DFT results

| formula | space group | system | functional | remark | highest zone-center phonon [cm-1] | experimental value |
|---|---|---|---|---|---|---|
| titanium(IV) sulfide (TiS2) | P-3m1 | uniaxial strain ∥ [1-100]: +2.4%, transverse dimensions constant | LDA | without LO-TO splitting | 383 | - |
| Mo1 S1 Se1 | - | 2D form | PET-OMAD-S (machine-learned potential) | without LO-TO splitting | 431 | - |
| As1 In3 P2 | P3m1 | - | r²SCAN | without LO-TO splitting | 327 | - |
| wurtzite InSb | P63mc | +1.5% uniaxial strain along [1-100] | LDA | doubtful: differences from other cells or methods may come from unequal k-meshes, smearings or other settings; without LO-TO splitting | 185 | unstrained InSb (F-43m): highest zone-centre phonon 184.8 cm⁻¹ |
| Al2 B1 In1 P4 | P3m1 | -0.75% uniaxial deformation along [0001] | r²SCAN | without LO-TO splitting | 702 | - |
| Cu2 Li7 N3 | R-3m | - | MACE-MPA-0+D3(BJ) (machine-learned potential) | without LO-TO splitting | 875 | - |
| ZnHg5Te6 | P31m | - | PET-OMAD-S (machine-learned potential) | without LO-TO splitting | 171 | - |
| S1 Se2 Zn3 | P3m1 | - | PBE | without LO-TO splitting | 295 | - |
| Hg4 S3 Se1 | P3m1 | - | Stillinger-Weber (force field) | without LO-TO splitting | 345 | - |
| HfSi | Cmmm | - | PET-OMat-S (machine-learned potential) | doubtful: it relaxed to a cell whose proportions differ from the given one's by over 8%; without LO-TO splitting | 328 | - |
| Al2 Ga3 In1 N6 | Cm | - | PET-OMAD-S (machine-learned potential) | without LO-TO splitting | 749 | - |
| HgCdSeTe | Pmm2 | - | PBEsol | without LO-TO splitting | 171 | - |
| ScCuCdAl | F-43m | - | PET-OMat-S (machine-learned potential) | without LO-TO splitting | 279 | - |
| Cu2 I6 Li1 Sb1 | P4/m | - | PBE+D3(BJ) | without LO-TO splitting | 293 | - |
| Co2 Mo1 Nb1 | P4mm | - | PET-OMat-S (machine-learned potential) | without LO-TO splitting | 224 | - |
| monoclinic sodium hydroxide | P2_1/m | +2.25% biaxial (010) strain at constant perpendicular cell length | PBEsol | without LO-TO splitting | 3675 | - |
| Au4Ag5Sb3 | P3m1 | - | PET-OMat-S (machine-learned potential) | without LO-TO splitting | 123 | - |
| Ba2 O6 Ti1 Zr1 | Fm-3m | at 20 GPa | PBE | without LO-TO splitting | 873 | - |
| Br1 Cl1 I2 In4 | Cm | at 1 GPa | PBEsol | without LO-TO splitting | 119 | - |
| Nb1 P2 Ta1 | Imm2 | - | rev-vdW-DF2 | without LO-TO splitting | 397 | - |
| Fe2 Mn3 Ni5 | P4/mmm | - | MEAM (force field) | without LO-TO splitting | 300 | - |
| SnSi3 | P-4m2 | - | r²SCAN | without LO-TO splitting | 458 | - |
| carbon dioxide (CO2) | P4_32_12 | - | PBEsol | without LO-TO splitting | 1242 | CO2 (alpha-CO2 (cubic), Pa-3): highest zone-centre phonon 2344 cm⁻¹ (film, 65 K, infrared transmission spectroscopy) |
| LiNbO2 | P63/mmc | +3% biaxial strain in the (0001) plane | PBEsol | without LO-TO splitting | 665 | - |
| hafnium mononitride (HfN) | Fm-3m | in the unit cell of NbN | PET-OMAD-S (machine-learned potential) | without LO-TO splitting | 597 | - |
| 2H-aluminum nitride | - | +2% uniaxial deformation along [0001] | PET-OMat-S (machine-learned potential) | without LO-TO splitting | 689 | AlN (F-43m): highest zone-centre phonon 646 cm⁻¹ (film, infrared spectroscopic ellipsometry) |
| Al2 As1 Sb1 | P3m1 | -1% uniaxial deformation along [1-100] | PET-OMAD-S+D3(BJ) (machine-learned potential) | without LO-TO splitting | 365 | - |
| NaPb | P4/mmm | - | optB88-vdW | without LO-TO splitting | 167 | - |
| zinc-blende gallium(III) phosphide | F-43m | +2% uniaxial deformation along [110] | PET-OMat-S (machine-learned potential) | without LO-TO splitting | 345 | unstrained GaP (zincblende, F-43m): highest zone-centre phonon 365 cm⁻¹ (quoted experimental phonon frequency) |
| O9 Pb3 Ti2 Zr1 | Pm | - | MACE-MPA-0+D3(BJ) (machine-learned potential) | without LO-TO splitting | 824 | - |
| indium monoselenide (InSe) | - | 2D form | PBEsol | without LO-TO splitting | 230 | - |
| Zn3SiO5 | P4/nmm | - | MACE-MPA-0 (machine-learned potential) | without LO-TO splitting | 946 | - |